Calculated properties

Formula	Space group	Case	measured	Method	Remark	Result
PbFe2O4	Cc	-	-	PBE	-	computed band gap 1.53 eV
In2AlGaO6	R3	+0.75% shear strain between [1-100] and [0001]	-	LDA	-	computed smallest direct gap 2.122 eV
GaAl7As8	P-4m2	+3% biaxial strain in the (001) plane	-	r2SCAN	-	lattice constant a 8.274 Å; lattice constant c 5.505 Å; density 3.780 g/cm³; mean distance to the nearest neighbour 2.483 Å; shortest distance from Al to its first shell of neighbours 2.482 Å; longest distance from Al to its first shell of neighbours 2.486 Å
Pd3Au3Sn2	R-3m	on the lattice of Co3Au3Sn2	-	PBE	doubtful: it relaxed to a cell whose proportions differ from the given one's by over 8%	density of states within about 0.2 eV of the Fermi level 0.328 states/eV per atom
Cs2NaInCl6	Fm-3m	+0.8% biaxial strain in the (001) plane	unstrained Cs2NaInCl6 (Fm-3m): optical gap = 4.9 eV (powder, UV-vis absorption)	GLLB-SC	-	computed band gap 5.92 eV
NaLiSe2	P3m1	-	-	PBEsol	-	volume 22.0 Å³/atom
Mo2Pd3	Cmcm	-	-	rVV10	doubtful: the average over energy may be far from the value at the Fermi level itself, and can even change the other way	density of states within about 0.4 eV of the Fermi level 0.829 states/eV per atom
Ni5AuZn6	Pmmm	+3% biaxial strain in the (100) plane, other dimensions held	-	LDA	-	density of states within about 0.4 eV of the Fermi level 0.385 states/eV per atom; energy relative to the unstrained cell 25.78 meV/atom; mean in-plane stress, positive in tension 10.77 GPa
wurtzite MgTe	P63mc	+2% uniaxial strain along [1-100]	unstrained MgTe (β, wurtzite, P63mc): band gap = 3.49 eV (direct)	LDA	-	computed smallest direct gap 2.201 eV
In3GaSe2S2	R3m	+0.8% biaxial strain in the (0001) plane	-	MACE-MPA-0+D3(BJ) (machine-learned potential)	-	volume 27.6 Å³/atom
GeSi4	R3m	-	Si0.8Ge0.2 (alloy, amorphous): optical gap = 1.62 eV (film, hydrogenated (a-Si1-xGex:H), glow discharge)	LDA	-	computed band gap 0.51 eV
Hf3ZrO8	P-42m	-	-	PBE	-	lattice constant a 5.087 Å; lattice constant c 5.241 Å; density 9.238 g/cm³; mean distance to the nearest neighbour 2.063 Å
fluorite-type SiO2	-	-	SiO2 (P42/mnm): optical gap = 8.75 eV (single crystal, 290 K, optical absorption threshold)	PBE	-	computed smallest direct gap 1.991 eV
TiCr3Al2C2	P3m1	-1.2% uniaxial strain along [11-20]	-	PET-OMAD-S (machine-learned potential)	-	energy relative to the unstrained cell 1.299 meV/atom; uniaxial stress, positive in tension -3.143 GPa
cubic Ti2C	-	+0.5% biaxial strain in the (001) plane	-	LDA	-	density of states within about 0.4 eV of the Fermi level 0.529 states/eV per atom
SrCaZrTiO6	P-42c	-1% uniaxial strain along [001]	-	LDA	-	volume 12.0 Å³/atom
Zn3STe2	I-4m2	-	-	Stillinger-Weber (force field)	-	elastic constant C44 32.09 GPa; Poisson's ratio (Hill average) 0.331; longitudinal speed of sound in a polycrystal 4.690 km/s; transverse speed of sound in a polycrystal 2.358 km/s; elastic Debye temperature 267.5 K
Sc4Al3N7	R-3m	-	-	PET-MAD-S 1.6 (machine-learned potential)	-	volume 10.0 Å³/atom
AlBN2	Cmm2	-	-	r²SCAN+rVV10	doubtful: it includes the strain energy of another functional's geometry	formation energy -0.99 eV/atom
KNbO3	P4mm	-1.6% biaxial strain in the (001) plane	unstrained KNbO3 (tetragonal, P4mm): a = 3.997, c = 4.064 Å (phase above 224 C)	PBE	-	lattice constant a 3.930 Å; mean distance to the nearest neighbour 2.079 Å; shortest distance from Nb to its first shell of neighbours 1.809 Å; longest distance from Nb to its first shell of neighbours 1.990 Å
Ga3P2As	I-4m2	-	-	MS2	doubtful: it includes the strain energy of another functional's geometry	formation energy -0.37 eV/atom
TaWVP3	Cm	-	-	PBEsol	-	volume 14.3 Å³/atom
ZnC6	P6/mmm	-	-	LDA	-	formation energy 0.24 eV/atom
NaCl-type ScBi	-	+1% uniaxial strain along [111], other dimensions held	-	PBE	without LO-TO splitting	highest zone-center phonon frequency 178 cm-1